Calculated properties

r2SCAN meta-GGA predicts that Bi₂Ge₃O₉ (P6₃/m, #176) has a crystallographic density Dx of 6.16 g/cc, a ΔE vs. competing phases of 21 meV/atom and an E_coh of 4.63 eV per atom.
DD-r2SCANH with spin-orbit coupling predicts that Mg₃In₂S₆ (R3, #146) has a minimum direct energy gap less the fundamental gap with the dielectric-dependent hybrid DD-r²SCANH of 0.00 eV.
DFT-LDA predicts that TiNb3C4 (Cmmm) has a shear modulus of 223 GPa and a modulus of elasticity of 543 GPa.
revTPSS gives Nb₆IrGa (Pm3̄, #200) a net spin moment of 0.00 μ_B/atom.
RPBE predicts that the WRu₂Be (110) surface (Fm3̄m, #225) has a H adsorption energy (RPBE) of -0.62 eV, an energy of adsorption of CO (GGA-RPBE) of -1.871 eV and a RPBE adsorption energy of H relative to that of CO of 1.25 eV.
HSE06 hybrid DFT gives Mg₂ZnS₃ (Cc, #9) a calculated energy band gap of 4.16 eV.
r2SCAN meta-GGA predicts that HgCd₂O₃ (C2/m, #12) has a calculated min. direct gap of 0.73 eV.
As measured, Na2Ca2(CO3)3 (Amm2) has an optical gap of 6.05 eV (powder, UV cutoff edge in diffuse reflectance). HSE06 hybrid DFT gives Na2Ca2(CO3)3 (Amm2) a calculated energy band gap of 6.74 eV.
r2SCAN+rVV10 predicts that 3C-silver (spin-paired calculation) has a ΔEf of 0.00 eV per atom.
r2SCAN+rVV10 gives HfIn31Sb32 (P-43m) a ΔEf of -0.18 eV per atom.
r2SCAN+rVV10 gives ε1-Cu3Ge (Pmmn) a shear modulus of 55 GPa and a modulus of elasticity of 148 GPa.
r2SCAN meta-GGA predicts that Mo₁₅Se₁₉ (P6₃/m, #176) has a crystallographic density Dx of 6.17 g/cc, a ΔE vs. competing phases of 47 meV/atom, an E_coh of 4.48 eV per atom and a density of states at the Fermi level of 0.50 per eV per atom.